Computed values

1. Ti3Mn6Al2Si2 (R-3m, no. 166): DFT (PBEsol) (remark: the magnetic order is undecided) max. atomic moment 1.14 Bohr magnetons, volume magnetization μ_0M 0.30 T, magnitude of the spin polarisation of the Fermi-level density of states 95 %, lowest energy among non-FM spin configurations, referenced to FM 2 meV per magnetic atom
2. NbCoAs (Pnma, no. 62): r2SCAN meta-GGA max. atomic moment 0.84 Bohr magnetons, volume magnetization μ_0M 0.23 T, magnitude of the spin polarisation of the Fermi-level density of states 6 %, lowest energy among non-FM spin configurations, referenced to FM 23 meV per magnetic atom
3. MgMn2Rh2P4 (P2_1/m, no. 11): r²SCAN+rVV10 max. atomic moment 3.26 Bohr magnetons, lowest energy among non-FM spin configurations, referenced to FM -123.6 meV per magnetic atom
4. CuO (copper monoxide) (I4_1/acd, no. 142): r²SCAN+U max. atomic moment 0.64 Bohr magnetons, volume magnetization μ_0M 0.00 T, lowest energy among non-FM spin configurations, referenced to FM -73 meV per magnetic atom [experimental value: CuO (C2/c): ordered moment 0.68 μB (for Cu, roughly, at a low temperature)]
5. CrZn3P4 (P1, no. 1): r²SCAN+rVV10 (remark: the magnetic order is undecided) max. atomic moment 2.70 Bohr magnetons, volume magnetization μ_0M 0.07 T, magnitude of the spin polarisation of the Fermi-level density of states 24 %, lowest energy among non-FM spin configurations, referenced to FM -83 meV per magnetic atom
6. Co7Pt6 (R-3m, no. 166): r2SCAN meta-GGA max. atomic moment 2.15 Bohr magnetons, volume magnetization μ_0M 1.11 T, magnitude of the spin polarisation of the Fermi-level density of states 69 %, lowest energy among non-FM spin configurations, referenced to FM 39 meV per magnetic atom
7. Mg4TaN4 (C2/m, no. 12): r2SCAN meta-GGA (remark: the magnetic order is undecided) max. atomic moment 0.14 Bohr magnetons, volume magnetization μ_0M 0.03 T, magnitude of the spin polarisation of the Fermi-level density of states 20 %, lowest energy among non-FM spin configurations, referenced to FM 3 meV per magnetic atom
8. V3FeCoPd2Zn (P4mm): r2SCAN meta-GGA (remark: the magnetic order is undecided) max. atomic moment 2.12 Bohr magnetons, volume magnetization μ_0M 0.00 T, magnitude of the spin polarisation of the Fermi-level density of states 0.00 %
9. PrNi3 (R-3m): r2SCAN meta-GGA (remark: 4f moments left out; the magnetic order is undecided) max. atomic moment 0.36 Bohr magnetons, volume magnetization μ_0M 0.10 T, magnitude of the spin polarisation of the Fermi-level density of states 38 %, lowest energy among non-FM spin configurations, referenced to FM 1 meV per magnetic atom [experimental value: saturation moment per atom 0.393 μB]
10. Ca2Nb2O6F (Fd-3m, no. 227): DFT (PBEsol) (remark: the magnetic order is undecided) max. atomic moment 0.19 Bohr magnetons, volume magnetization μ_0M 0.08 T, magnitude of the spin polarisation of the Fermi-level density of states 82 %, lowest energy among non-FM spin configurations, referenced to FM 3 meV per magnetic atom
11. Sr2CoO4 (P21/c): r2SCAN meta-GGA max. atomic moment 2.90 Bohr magnetons, volume magnetization μ_0M 0.00 T, lowest energy among non-FM spin configurations, referenced to FM -14 meV per magnetic atom
12. Sn3NbTe5 (Amm2, no. 38): r²SCAN+rVV10 (remark: the magnetic order is undecided) max. atomic moment 0.60 Bohr magnetons, volume magnetization μ_0M 0.04 T, magnitude of the spin polarisation of the Fermi-level density of states 33 %, lowest energy among non-FM spin configurations, referenced to FM -1 meV per magnetic atom